Computed values

1. triclinic C14H14N4O4 (P-1, No. 2), at a pressure of 2 GPa: r²SCAN+rVV10 cell volume per atom 8.2 Å³/atom [observed: C14H14N4O4 (P-1) at ambient pressure: volume 9.93 Å³/atom (298 K, diffraction)]
2. CrGeO4 (P-421m): HSE06 hybrid DFT total magnetic moment per atom 0.33 μB/atom
3. trigonal MgSnBr6 (P312, No. 149): WC theoretical E_gap 0.53 eV
4. Zr3TaIn2C2 (P3m1): HSE06 hybrid DFT (remark: without LO-TO splitting) highest-frequency Γ mode without LO–TO splitting 613 cm^-1
5. rhombohedral Hf2Si6C7Ge (R3m, No. 160): PET-OMAD-S (machine-learned potential) formation energy per atom 0.00 eV atom⁻¹
6. BaSiSe3 (C2/m): PBEsol+D3(BJ) electron effective mass m* 0.72 m_0
7. tetragonal Hf5Al3 (I4/mcm, No. 140): SCAN (remark: doubtful: it includes the strain energy of another functional's geometry) formation energy per atom -0.29 eV atom⁻¹
8. trigonal CoCu2Al3 (P-3m1, No. 164): MACE-MPA-0 (machine-learned potential) bulk elastic modulus 152 GPa
9. orthorhombic BaCu3O4 (Cmmm, No. 65): HSE06 hybrid DFT (remark: doubtful) total magnetic moment per atom 0.12 μB/atom
10. hcp Ni (P63/mmc, No. 194): DFT (PBEsol) (remark: doubtful) average Fermi velocity 1.919 10⁵ m/s
11. triclinic C11H8BrN3O (P-1, No. 2), at a pressure of 3 GPa: r²SCAN+D3(BJ) directional harmonic mean hole mass ⟨1/mh*⟩⁻¹ 1.784 m_0
12. Ti2CoSi2 (P4/mbm): SevenNet-0 (machine-learned potential) formation energy per atom -0.80 eV atom⁻¹
13. trigonal Fr2TiH6 (P-3m1, No. 164), in the unit cell of Fr2HfH6: DFT (PBEsol) bulk elastic modulus 11 GPa
14. tetragonal ordered FrNa0.5Li0.5Se (P-4m2, No. 115), +3% axial strain along [100] at fixed cross-section: HSE06 hybrid DFT theoretical E_gap 2.57 eV
15. IrB (Cmcm), +3% biaxial strain in the (010) plane: r2SCAN meta-GGA electronic density of states near the Fermi level (within about 0.2 eV) 0.097 states/eV per atom, E_strain 35.68 meV atom⁻¹, mean biaxial stress (tension positive) 15.98 GPa
16. orthorhombic Ag2InF5 (Cmcm, No. 63): DFT (PBEsol) cell volume per atom 17.1 Å³/atom
17. trigonal MoSn2S2Se4 (P3m1, No. 156), at a pressure of 3 GPa: r²SCAN+rVV10 reflectance (589 nm) 29.03 %, optical constant n at 589 nm 3.208, k (589 nm) 0.611, optical constant n at 193 nm 2.187, k (193 nm) 2.344
18. triclinic Ti3Au3Zn3Al2Ga (P-1, No. 2), P-1 ordering, 56% unlike pairs: DFT (PBEsol) theoretical E_gap 0.00 eV
19. triclinic La4ScGa3O12 (P-1, No. 2): HSE06 hybrid DFT bulk elastic modulus 174 GPa
20. Ca2SbI (P3m1), on the lattice of Ca2BiI: DFT (PBEsol) softest optical mode frequency at q = 0 (negative if unstable) 48.22 cm^-1, ε∞ (isotropic average) 5.834, long-wavelength index of refraction (isotropic average) 2.415
21. orthorhombic RuIrCo (Pmm2, No. 25): DFT (PBEsol) reflectance (589 nm) 76.12 %, optical constant n at 589 nm 3.052, optical constant n at 193 nm 0.852
22. tetragonal Pb4SnS3Se2 (I4/mmm, No. 139), +2% strain applied along the [110] axis: N12 cell volume per atom 27.4 Å³/atom
23. orthorhombic ordered Ga1.5Al0.5O3 (Cmc21, No. 36): M06-SX theoretical E_gap 4.39 eV [observed: Ga1.5Al0.5O3 (alloy, monoclinic beta, C2/m): band gap 5.15 eV (film, XPS energy loss onset)]
24. monoclinic Ge2BiSbTe6 (Cm, No. 8): r2SCAN meta-GGA cell volume per atom 32.4 Å³/atom